Simulation summary

Within GGA-PBEsol, Ga3AlAs2Sb2 (Cmm2, No. 35) is found to have a Voigt–Reuss–Hill shear modulus of 34.80 GPa, a VRH-averaged elastic modulus E of 87.33 GPa, a Poisson's ratio (Hill) of 0.255, an empirical Vickers hardness estimate of 5.255 GPa, a longitudinal acoustic velocity (polycrystalline average) of 4.554 km s⁻¹ and a polycrystalline transverse sound velocity of 2.613 km s⁻¹.
CaSiN2 (I-42d) was studied in PET-OMAD-S (machine-learned potential), where its Voigt–Reuss–Hill shear modulus equals 73.19 GPa, its VRH-averaged elastic modulus E equals 186.7 GPa, its elastic tensor component C11 equals 335.6 GPa, its elastic tensor component C12 equals 67.60 GPa, its elastic tensor component C13 equals 108.7 GPa and its elastic tensor component C33 equals 127.8 GPa.
Within SevenNet-0 (machine-learned potential), MgMn4Se2Te3 (I-4m2, No. 119) is found to have a Voigt–Reuss–Hill shear modulus of 10.61 GPa, a VRH-averaged elastic modulus E of 29.42 GPa, an elastic tensor component C11 of 64.55 GPa, an elastic tensor component C12 of 28.13 GPa, an elastic tensor component C13 of 37.82 GPa and an elastic tensor component C33 of 50.61 GPa.
Within PET-OMat-S (machine-learned potential), BaAuAgGe2 (I-4m2, No. 119) is found to have a Voigt–Reuss–Hill shear modulus of 27.87 GPa, a VRH-averaged elastic modulus E of 72.26 GPa, an elastic tensor component C11 of 96.68 GPa, an elastic tensor component C12 of 28.09 GPa, an elastic tensor component C13 of 49.33 GPa and an elastic tensor component C33 of 86.06 GPa.
Within EAM (force field), CuPd3Ni4 (R-3m, No. 166) is found to have a Voigt–Reuss–Hill shear modulus of 47.79 GPa, a VRH-averaged elastic modulus E of 128.8 GPa, an elastic tensor component C11 of 218.1 GPa, an elastic tensor component C12 of 106.0 GPa, an elastic tensor component C13 of 92.49 GPa and an elastic tensor component C33 of 245.2 GPa.
Within GGA-PBEsol, CdInAsS (R3m, No. 160) is found to have a Voigt–Reuss–Hill shear modulus of 22.24 GPa, a VRH-averaged elastic modulus E of 59.10 GPa, an elastic tensor component C11 of 93.81 GPa, an elastic tensor component C12 of 42.62 GPa, an elastic tensor component C13 of 36.26 GPa and an elastic tensor component C33 of 98.81 GPa.
Within PET-OMat-S (machine-learned potential), In4AlSb5 (I-4m2, No. 119) is found to have a Voigt–Reuss–Hill shear modulus of 18.96 GPa, a VRH-averaged elastic modulus E of 49.22 GPa, an elastic tensor component C11 of 70.21 GPa, an elastic tensor component C12 of 19.97 GPa, an elastic tensor component C13 of 32.24 GPa and an elastic tensor component C33 of 56.59 GPa.
Within GGA-PBEsol, Mg2FeH6 (Fm-3m, No. 225) (external pressure of 10 GPa) is found to have a Voigt–Reuss–Hill shear modulus of 80.74 GPa, a VRH-averaged elastic modulus E of 198.3 GPa, an elastic tensor component C11 of 223.7 GPa, an elastic tensor component C12 of 70.67 GPa and an elastic tensor component C44 of 83.68 GPa.
Sr2Ca2Zn2BiAs3 (Cm, No. 8) was studied in PET-OMat-S (machine-learned potential), where its Voigt–Reuss–Hill shear modulus equals 26.33 GPa, its VRH-averaged elastic modulus E equals 64.80 GPa, its maximum zone-centre phonon frequency ω_max of the modelled cell equals 239.2 cm⁻¹, its mixing energy relative to SrCaZnAs2 and SrCaZnBi2 in the Cmc21 structure equals 13.61 meV/atom, its Poisson's ratio (Hill) equals 0.230 and its longitudinal acoustic velocity (polycrystalline average) equals 3.873 km s⁻¹.
Within PET-OMAD-S (machine-learned potential), MgAgSb (F-43m) is found to have a Voigt–Reuss–Hill shear modulus of 15.12 GPa, a VRH-averaged elastic modulus E of 41.95 GPa, an elastic tensor component C11 of 69.08 GPa, an elastic tensor component C12 of 58.22 GPa, an elastic tensor component C44 of 29.11 GPa and a Poisson's ratio (Hill) of 0.387. Measurements on MgAgSb (I-4c2) find a Young's modulus of 55 GPa (polycrystal, nanostructure, indentation).
Within PET-OMat-S (machine-learned potential), MgAu2Ga (P4/mmm, No. 123) is found to have a Voigt–Reuss–Hill shear modulus of 14.72 GPa, a VRH-averaged elastic modulus E of 41.73 GPa, an elastic tensor component C11 of 115.5 GPa, an elastic tensor component C12 of 56.02 GPa, an elastic tensor component C13 of 78.91 GPa and an elastic tensor component C33 of 103.0 GPa.
half-Heusler YNiBi (F-43m, No. 216) was studied in PET-OMAD-S (machine-learned potential), where its Voigt–Reuss–Hill shear modulus equals 53.31 GPa, its VRH-averaged elastic modulus E equals 132.9 GPa, its elastic tensor component C11 equals 178.8 GPa, its elastic tensor component C12 equals 41.69 GPa, its elastic tensor component C44 equals 45.03 GPa and its Poisson's ratio (Hill) equals 0.246.
BeCN2 (I-4m2) was studied in optB86b-vdW, where its Voigt–Reuss–Hill shear modulus equals 35.02 GPa, its VRH-averaged elastic modulus E equals 95.90 GPa, its elastic tensor component C11 equals 212.5 GPa, its elastic tensor component C12 equals 6.70 GPa and its elastic tensor component C13 equals 82.19 GPa.
SrMo2Si2C (P4/mmm, No. 123) was studied in PET-OMAD-S (machine-learned potential), where its Voigt–Reuss–Hill shear modulus equals 93.99 GPa, its VRH-averaged elastic modulus E equals 230.8 GPa, its elastic tensor component C11 equals 356.8 GPa, its elastic tensor component C12 equals 59.12 GPa, its elastic tensor component C13 equals 64.55 GPa and its elastic tensor component C33 equals 213.3 GPa.
AgSeO3 (P21/m, No. 11) was studied in GGA-PBEsol, where its Voigt–Reuss–Hill shear modulus equals 35.63 GPa, its VRH-averaged elastic modulus E equals 93.40 GPa, its Poisson's ratio (Hill) equals 0.311, its longitudinal acoustic velocity (polycrystalline average) equals 4.496 km s⁻¹ and its polycrystalline transverse sound velocity equals 2.356 km s⁻¹.
Within PET-OMat-S+D3(BJ) (machine-learned potential), Ca4AsPO (I4mm, No. 107) is found to have a Voigt–Reuss–Hill shear modulus of 45.24 GPa, a VRH-averaged elastic modulus E of 109.6 GPa, an elastic tensor component C11 of 139.8 GPa, an elastic tensor component C12 of 26.27 GPa, an elastic tensor component C13 of 30.61 GPa and an elastic tensor component C33 of 116.8 GPa.